cubic perovskite rubidium cobalt fluoride | DFT (r2SCAN) (remark: without LO-TO splitting) | ω_max(Γ) 384 1/cm; vs observed: highest zone-centre phonon 372.6 cm⁻¹ (infrared reflectivity fit)
titanium trisulfide (TiS3) [#11] | PET-MAD, harmonic, on a structure that the potential relaxed and DFT didn't (remark: without LO-TO splitting) | ω_max(Γ) 578 1/cm; vs observed: highest zone-centre phonon 556 cm⁻¹ (monoclinic, 300 K, Raman spectroscopy)
palmierite-type barium orthovanadate | rev-vdW-DF2 (remark: without LO-TO splitting) | ω_max(Γ) 848 1/cm
zinc-blende AlP [F-43m] | r2SCAN+D3 (remark: without LO-TO splitting) | ω_max(Γ) 446 1/cm; vs observed: zone-centre TO phonon 54.6 meV (300 K)